DFT results

crystal, symmetry, method, enthalpy of formation [eV/atom], measured
Br4F10H4Si3Y4, "C2/m, no. 12", DFT-r2SCAN, -2.65, -
AlFe4Si3, "P4/mmm, no. 123", DFT-r2SCAN, -0.28, -
MgNi, "P4/mmm, no. 123", DFT-r2SCAN, -0.09, -
InGa2N3, Imm2, r2SCANh, -0.44, -
NaO8W3, "Pmma, no. 51", DFT-r2SCAN, -2.22, -
CuFeNi4, "C2/m, no. 12", DFT-r2SCAN, 0.01, -
Ni3O8Zn2, "P4332, no. 212", r2SCAN+U, -0.98, -
Hg4Pt, "Im-3m, no. 229", DFT-r2SCAN, -0.15, "formation enthalpy -82 kJ/mol, or -0.17 eV/atom (quoted)"